Calculated properties

formula & symmetry & case & expt. & theory & remark & result \\
\hline
Cd$_{5}$Se$_{2}$Te$_{3}$ & Cm & - & - & DFT-PBE & - & calculated smallest valence-to-conduction band gap at the same k-point 0.393 eV \\
AlN$_{5}$Sc$_{3}$Y & R3m & - & - & DFT-r2SCAN & - & average electron effective mass 0.28 m_0 \\
HfMoS$_{5}$ & Pmn2$_{1}$ & - & - & DFT-PBEsol & - & density 4.091 g/cm³; mean distance to the closest neighbouring atom 2.310 angstrom; cell parameter a 4.637 angstrom; unit cell dimension b 4.793 angstrom; length of lattice vector c 15.88 angstrom; mean bond length between the Hf site and its 6 nearest neighbours 2.493 angstrom \\
B$_{4}$CrMo & P6/mmm & - & - & WC & - & magnetization M 0.00 Bohr magnetons per atom \\
BiSb$_{3}$Se$_{2}$Te$_{4}$ & Imm2 & at 1.5 GPa & - & DFT-r2SCAN & - & maximum distance from Se to its first-shell neighbors 3.156 angstrom; relative change in volume ΔV/V$_{0}$ -3.490 % \\
Ba2HgB2O6 & R-3m & - & - & HSE06@PBE & - & calculated smallest valence-to-conduction band gap at the same k-point 3.373 eV \\
3R-CaSi$_{2}$ & R-3m & started as R-3m (form 1) & CaSi2 (P-3m1): volume 22.25 Å³/atom (diffraction) & PET-MAD-S 1.6 (machine-learned potential) & - & cell volume per atom 22.4 Å3/atom \\
Na$_{2}$NbO$_{6}$V & Fm-3m & - & - & DFT (LDA) & - & calculated band gap 0.53 eV \\
CGePbSn & P3m1 & at 4 GPa & - & DFT-r2SCAN & - & density of states within about 0.2 eV of the Fermi energy 0.270 states/eV per atom \\
L10 FeNi & P4/mmm & -2% biaxial strain in the (001) plane & unstrained Fe0.5Ni0.5 (alloy, Fm-3m): saturation moment per atom 1.65 μB (magnetisation) & RPBE & - & magnetization M 1.60 Bohr magnetons per atom \\
STeW & P-6m2 & +3% uniaxial strain along [1-100], other dimensions held & - & PET-OMat-S+D3(BJ) (machine-learned potential) & - & ΔE vs. the undeformed cell 10.21 meV/atom; axial stress under uniaxial loading (tensile positive) 4.904 GPa \\
CdO$_{2}$Sn & Cm & on the lattice of SnZnO2 & - & PBE+D3(BJ) & - & average electron effective mass 0.22 m_0 \\
AsCuMn & Pmm2 & +1% biaxial strain in the (001) plane, other dimensions held & AsCuMn (Pnma): ordered moment 4.3 μB (for Mn, give or take 0.2, at 6 K, by neutron diffraction, on a single crystal of Cu₀.₉₈Mn₀.₉₆As) & DFT-PBEsol & - & density of states within about 0.2 eV of the Fermi energy 0.604 states/eV per atom; DOS spin polarization near E$_{F}$ 12.06 %; largest local spin magnetic moment μ$_{spin}$ 3.315 μ_B; ΔE vs. the undeformed cell 1.477 meV/atom; mean biaxial stress (tension positive) 2.129 GPa \\
GaIn$_{3}$N$_{4}$ & Pm & +2% biaxial strain in the (010) plane & - & PET-MAD-S 1.6+D3(BJ) (machine-learned potential) & - & cell volume per atom 14.6 Å3/atom \\
AlN$_{4}$Sc$_{2}$Y & Cm & - & - & PET-MAD-S 1.6 (machine-learned potential) & - & cell volume per atom 11.4 Å3/atom \\
AlN$_{2}$Ti & P3m1 & - & - & DFT-PBE & - & density of states within about 0.2 eV of the Fermi energy 0.214 states/eV per atom \\
CuRh$_{2}$Se$_{4}$ & Fd-3m & +1% biaxial strain in the (110) plane & - & DFT-PBEsol & - & ΔE vs. the undeformed cell 1.110 meV/atom; mean biaxial stress (tension positive) 0.979 GPa \\
Co$_{3}$MnPd$_{2}$Pt$_{2}$ & Pmmm & - & - & DFT-PBEsol & - & cell volume per atom 12.9 Å3/atom \\
HfWO5 & Pmn21 & -1% uniaxial strain along [100] & - & RPBE & - & calculated band gap 1.05 eV \\
SrBaTi2O6 & P4/mmm & -1% biaxial strain in the (001) plane & - & r2SCAN+D3(BJ) & - & reciprocal of the direction-averaged inverse hole effective mass 1.168 m_0; ΔE vs. the undeformed cell 3.013 meV/atom; mean biaxial stress (tension positive) -4.038 GPa \\
MgZnGeSb2 & P-6m2 & - & - & WC & - & cell volume per atom 26.4 Å3/atom \\
PbSnO2 & P4mm & +2.4% biaxial strain in the (001) plane & - & rev-vdW-DF2 & - & cell volume per atom 19.3 Å3/atom \\
CdHgTe2 & R3m & +4.5% uniaxial strain along [0001], other dimensions held & - & DFT-PBEsol & - & mean distance to the closest neighbouring atom 2.845 angstrom; minimum distance from Cd to its nearest neighbors 2.840 angstrom; maximum distance from Cd to its first-shell neighbors 2.877 angstrom \\
LuO$_{3}$Y & P3m1 & +3.6% biaxial strain in the (0001) plane & - & revTPSS & - & ΔE vs. the undeformed cell 27.66 meV/atom; mean biaxial stress (tension positive) 9.034 GPa \\
PbHgS2 & P-4m2 & - & - & DFT (LDA) & without LO-TO splitting & highest Γ-point phonon frequency 258 cm⁻¹ \\
MgPb$_{4}$S$_{4}$Se & Cm & - & - & DFT-PBEsol & - & calculated band gap 0.45 eV \\
Nb2WMoO8 & Pmmm & - & - & DFT-PBE & - & density of states within about 0.4 eV of the Fermi energy 0.461 states/eV per atom \\
HfO$_{4}$Ti & I-4m2 & +2% uniaxial strain along [001], other dimensions held & - & DFT-PBEsol & without LO-TO splitting & highest Γ-point phonon frequency 670 cm⁻¹ \\
vacancy-ordered double perovskite Br$_{6}$Cs$_{2}$Pd & - & - & - & DFT-PBE & doubtful & reciprocal of the direction-averaged inverse hole effective mass 1.227 m_0 \\
SSeSn$_{3}$Te & P3m1 & - & - & DFT-PBEsol & - & cell volume per atom 26.8 Å3/atom \\
CrNaSe$_{2}$ & R-3m & - & ordered moment 2.36 μB (for Cr, powder neutron diffraction) & DFT-r2SCAN & - & largest local spin magnetic moment μ$_{spin}$ 3.181 μ_B \\
Cd$_{2}$HgS$_{3}$ & I-4m2 & - & - & HSE06@PBE & - & calculated band gap 1.43 eV \\